Compound, Space group, System, Method, Result, experiment
In2Al2N3As, "Cm, monoclinic", +2.4% uniaxial strain along [010], LDA, calculated electronic band gap 0.00 eV, -
double perovskite barium calcium tungstate, "Fm-3m, cubic", on the lattice of Sr2CaWO6, GGA-PBEsol, calculated electronic band gap 2.84 eV, "unstrained Ba2CaWO6 (I4/m): optical gap 3.6 eV (at room temperature, from the onset of optical absorption)"
Ruddlesden-Popper strontium orthotitanate, -, +1% biaxial strain in the (110) plane, GGA-PBE, lattice parameter along the a axis 3.932 Å; c-axis lattice parameter 12.81 Å; ρ 4.818 g/cm^3; average nearest-neighbour interatomic distance 2.140 Å; minimum first-shell distance around Ti 1.966 Å; distance from titanium to the furthest atom in its first coordination sphere 2.015 Å, "unstrained Sr2TiO4 (I4/mmm): density 4.7 g/cm³; unstrained Sr2TiO4 (tetragonal layered perovskite, I4/mmm): a = 3.886, c = 12.592 Å (reference powder diffraction card, X-ray diffraction)"
V2Se5, I4/mmm, at 2 GPa, GGA-PBE, density of states within about 0.2 eV of the Fermi energy 0.696 states/eV per atom, -
Al3P2Sb, "P3m1, trigonal", -, MACE-MPA-0 (machine-learned potential), mean atomic volume 23.2 Å3/atom, -
PdAu, "R-3m, rhombohedral", +2.25% biaxial strain in the (10-10) plane, GGA-PBEsol, lattice parameter along the a axis 2.795 Å; c-axis lattice parameter 14.09 Å; ρ 15.51 g/cm^3; average nearest-neighbour interatomic distance 2.795 Å; minimum first-shell distance around Au 2.795 Å; distance from gold to the furthest atom in its first coordination sphere 2.893 Å, -
LuOs3B2, "P6/mmm, hexagonal", +1.6% biaxial strain in the (10-10) plane, PET-MAD-S 1.6 (machine-learned potential), mean atomic volume 13.3 Å3/atom, unstrained LuOs3B2 (P6/mmm): volume 13.16 Å³/atom (diffraction)
Ba2IrO4, "I4/mmm, tetragonal", -1.5% uniaxial strain along [100], LDA, lowest Γ-point phonon frequency excluding acoustic modes (imaginary reported as negative) 99.38 cm⁻¹, -